Simulation summary

Calculations on a V_Cl^0 center in Cl2 H3 Rb5 (space group C2/m) (30-atom host supercell) with HSE06 yield a computed widest gap near the Fermi level of 2.358 eV, a computed gap between filled and empty levels of 0.692 eV, a net spin moment of the cell of 1 μB and a largest spin moment on one atom of 0.014 μB.

Calculations on the (10-11) surface of ZrCr6Ge6 (space group P6/mmm) (7.6 Å film) with PET-OMat-S (machine-learned potential) yield a surface energy of 1.55 J/m2.

Calculations on Y2Pt6P (space group R-3m) with PET-OMAD-S (machine-learned potential) yield a bulk modulus of 185 GPa.

Calculations on Ti2TaB6 (space group P6/mmm) with HSE06 yield a density of states within about 0.4 eV of the Fermi level of 0.184 states/eV per atom.

With mBEEF, we obtain for a Fe3 Ta1 V2(101) slab (space group P4/mmm) (t_film = 10.7 Å) a computed band gap of 0.00 eV.

Calculations on a V_Au^0 center in Au2 Ba1 Mg2 (space group I4/mmm) (25-atom host supercell) with PBEsol yield a density of states within about 0.4 eV of the Fermi level of 0.524 states/eV per atom.

With HSE06, we obtain for Mg1 Sr4 Zn3 (space group Pmm2) a density of states within about 0.4 eV of the Fermi level of 0.761 states/eV per atom.

With r2SCAN, we obtain for a Sn4 Ti7(10-11) slab (space group R-3m) (t_film = 4.8 Å) a density of states within about 0.2 eV of the Fermi level of 0.869 states/eV per atom.

Calculations on Pb2 Se3 Sr1 (space group Immm) with GLLB-SC (remark: doubtful) yield a mean electron effective mass of 0.24 m_e.

With HSE12s, we obtain for a sheet of YI3 (space group R-3) (1 layer) an electron affinity of 3.25 eV.

Calculations on a C1 P2 Sc4(010) slab (space group Pbam) (t_film = 15.5 Å) with r2SCAN+D3(BJ) yield a surface energy of 1.97 J/m2.

Calculations on a Cr1 Ru3(0001) slab (space group P63/mmc) (t_film = 6.3 Å) with WC yield a density of states within about 0.2 eV of the Fermi level of 0.975 states/eV per atom, a spin polarisation near the Fermi level of -18.56 % and a largest spin moment on one atom of 1.627 μB.

As measured, undoped Te1 Zn1 (F-43m) has a band gap of 2.26 eV. Calculations on a Ta_Zn center in Te1 Zn1 (space group P6422) (site fraction 1/12) with GW (G₀W₀@r2SCAN) yield a computed widest gap near the Fermi level of 0.241 eV and a computed gap between filled and empty levels of 0.241 eV.

With r2SCAN, we obtain for Ge2 Hf1 Ti2 (space group P4/mbm) a lattice constant a of 6.987 Å, a lattice constant c of 3.459 Å, a density of 8.250 g/cm³, a mean distance to the nearest neighbour of 2.632 Å and a shortest distance between two atoms of 2.577 Å.

With PET-OMat-S (machine-learned potential), we obtain for a N4 Ti3 V2(110) slab (space group C2/m) (t_film = 11.1 Å) a surface energy of 2.84 J/m2.

With r2SCAN, we obtain for a neutral O vacancy in SrCu3O4 (space group Pm-3n) (32-atom cell, from the pure elements) a formation energy of 2.02 eV.